| crystal | space group | system | functional | remark | result | experimental value |
|---|---|---|---|---|---|---|
| PtNi₃GeSi₃ | Pm | under biaxial strain of -1.2% in the (001) plane | DFT-PBE | - | distance from silicon to the furthest atom in its first coordination sphere 2.701 Å; strain perpendicular to the (001) plane 1.292 % | - |
| SrCaW2S6 | P4/mmm | - | DFT-PBE | - | volume per atom 21.5 Å^3/atom | - |
| A15 Cr₃Si | - | - | DFT (LDA) | - | volume per atom 10.8 Å^3/atom | volume 11.81 Å³/atom (diffraction) |
| RhCo | R3̄m | - | DFT (r2SCAN) | - | net magnetization 0.00 μB/atom | - |
| GeO₂ | P6₃/mmc | - | PBE+D3(BJ) | doubtful: it includes the strain energy of another functional's geometry | formation energy per atom -1.43 eV atom⁻¹ | GeO2 (phase not stated): formation enthalpy -536.8 kJ/mol (298 K) |
| TiTaMo₄ | P2/m | under biaxial strain of +0.75% in the (001) plane | PET-OMAD-S (machine-learned potential) | - | strain energy Es 1.521 meV atom⁻¹; average of the two in-plane principal stresses (tension taken as positive) 2.127 GPa | - |
| Sc₃AlSi | Pm3̄m | - | PET-OMat-S (machine-learned potential) | - | Hill shear modulus 40.04 GPa; aggregate Young's modulus Y (VRH) 98.41 GPa; single-crystal elastic constant C11 171.0 GPa; single-crystal elastic constant C12 5.30 GPa; single-crystal elastic constant C44 23.44 GPa; Poisson's ratio (Hill) 0.229 | - |
| CeOSe | F4̄3m | - | DFT-PBEsol | - | lowest optical phonon frequency at Γ (imaginary shown as negative) 58.53 cm⁻¹ | - |
| ZrNF | P42/mmc | - | TPSS | doubtful: it includes the strain energy of another functional's geometry | E − E(F4̄3m ordering) 287.0 meV atom⁻¹ | - |
| TaGa₃ | I4/mmm | 9 GPa | DFT-PBE | - | lattice parameter a 3.766 Å; length of lattice vector c 8.575 Å; mass density 10.65 g/cm³; ⟨dNN⟩ 2.663 Å; shortest Ta–neighbor distance in the first coordination shell 2.663 Å; distance from tantalum to the furthest atom in its first coordination sphere 2.853 Å | TaGa3 (I4/mmm) at ambient pressure: a = 3.79, c = 8.94 Å (diffraction) |
| MgSnAs2 | R3m | +3% uniaxial strain along [0001] | SCAN | doubtful | D(E) averaged from about 0.2 eV below to about 0.2 eV above EF 0.054 states/eV per atom | - |
| Mo₂CoNiSi₂ | R3̄m | +2% (0001) biaxial strain, out-of-plane dimension fixed | DFT-PBEsol | - | D(E) averaged from about 0.2 eV below to about 0.2 eV above EF 0.650 states/eV per atom; strain energy Es 14.75 meV atom⁻¹; average of the two in-plane principal stresses (tension taken as positive) 8.266 GPa | - |